{"compound": "monoclinic thallium(III) sulfide", "space_group": "C2/c, #15", "method": "DFT-r2SCAN", "cell volume per atom [Å^3/atom]": 26.1}
{"compound": "cubic Ag3Ge5P6", "space_group": "I-43m, #217", "measured": "volume = 19.64 Å³/atom (diffraction)", "method": "DFT-r2SCAN", "cell volume per atom [Å^3/atom]": 19.9}
{"compound": "orthorhombic YPt2Au3", "space_group": "Imm2, #44", "method": "DFT-r2SCAN", "cell volume per atom [Å^3/atom]": 18.6}
{"compound": "hexagonal gadolinium indate", "measured": "volume = 14.27 Å³/atom (273 K, diffraction)", "method": "r2SCANh", "cell volume per atom [Å^3/atom]": 14.3}